Simulation summary

According to r²SCAN+D3(BJ), In2SeS (space group R3m) has a volume per atom of 27.9 Å³ per atom. According to Stillinger-Weber (force field), Cd₆S₃Se₂Te (space group P3m1) (+0.75% biaxial strain parallel to (0001)) has a volume per atom of 27.4 Å³ per atom. According to DFT (PBE), CuAu-ordered Ga2PAs (space group P-4m2) (+1% uniaxial strain along [001]) has a volume per atom of 22.7 Å³ per atom. At the DFT (PBEsol) level, alpha-B (space group R3̄m) (+1.5% uniaxial strain parallel to [11̄00]) shows a volume per atom of 7.2 Å³ per atom. In experiments on unstrained B (R-3m), the volume is 7.32 Å³/atom (diffraction). According to PET-OMat-S (machine-learned potential), CrMoGe₂S₂ (space group P2/m) (-1.5% biaxial strain parallel to (001)) has a volume per atom of 17.4 Å³ per atom. At the r²SCAN+rVV10 level, Cu₂Ni (space group Fm3̄m) shows a volume per atom of 13.0 Å³ per atom. At the DFT (PBE) level, ordered Si₀.₅Ge₀.₂₅Sn₀.₂₅ (space group Pmma) (+1.6% uniaxial strain parallel to [100]) shows a volume per atom of 25.0 Å³ per atom. According to PET-OMat-S (machine-learned potential), CoIrRu (space group P3m1) (+1% uniaxial strain parallel to [112̄0]) has a volume per atom of 13.3 Å³ per atom. At the PBE+D3(BJ) level, SnO₂ (space group P6₃mc) (+3% biaxial strain parallel to (0001)) shows a volume per atom of 13.4 Å³ per atom. When unstrained SnO2 (P42/mnm) is measured, the volume is 11.91 Å³/atom (diffraction). At the DFT (PBE) level, NbSe₂F (space group Amm2) (under 4 GPa) shows a volume per atom of 25.6 Å³ per atom. At the PET-OMAD-S (machine-learned potential) level, SnHfSrBaO₆ (space group F4̄3m) shows a volume per atom of 13.9 Å³ per atom. At the DFT (PBE) level, phase III KNO₃ shows a volume per atom of 16.6 Å³ per atom. When it is measured, the volume is 15.04 Å³/atom (123 K, diffraction).